compound, space group, case, measured, functional, remark, result
Ba3HfSn2O9, P4/mmm, -, -, PW91, -, electron effective mass 0.24 m₀
SnSi5C6, P3m1, "-4.5% uniaxial strain along [0001], other dimensions held", -, HSEsol, -, calculated lowest direct bandgap 3.210 eV
trigonal Ga2AlAs3, "P3m1, No. 156", -0.8% equibiaxial strain in (10-10), -, GFN1-xTB (tight binding), -, lowest optical phonon frequency at Γ (imaginary shown as negative) 42.08 cm⁻¹
trigonal Sb4Al2P3As3, "P3m1, No. 156", -, -, PBE, -, ΔE_f 0.00 eV/atom
PdCuNiSn, Pmn21, -, -, LDA, -, average volume per atom 13.7 Å3/atom
Zn8S7Se, Fmm2, -, -, LDA, -, average volume per atom 18.0 Å3/atom
NaMnO2, P-1, -0.5% uniaxial strain along [001], -, PBE+U, -, net spin moment 0.00 Bohr magnetons per atom
MnAu, Pm-3m, -0.5% uniaxial strain along [001], "unstrained MnAu (CsCl type, tetragonally distorted at room temperature, P4/mmm): ordered moment 4.6 μB (for Mn, extrapolated to 0 K)", vdW-DF, -, "near-Fermi-level density of states (DOS, window half-width ≈ 0.4 eV) 0.623 states/eV per atom; largest atomic spin magnetic moment 4.196 Bohr magnetons; E_strain 0.054 meV per atom; uniaxial stress (tension positive) -0.157 GPa"
trigonal Ti2Se, "P-3m1, No. 164", -, -, LDA, -, calculated E_g 0.00 eV
NaCl-type AgI, -, -, AgI (P63mc): band gap 2.8 eV, HSE06@PBE, -, calculated lowest direct bandgap 3.211 eV
monoclinic Ag6GeMoS8, "Pm, No. 6", -, -, HSE06@PBE, -, calculated lowest direct bandgap 1.817 eV
trigonal Cd2SSe, "P3m1, No. 156", -4.5% equibiaxial strain in (0001), -, LDA, without LO-TO splitting, highest phonon wavenumber at q = 0 (without LO–TO splitting) 295 cm⁻¹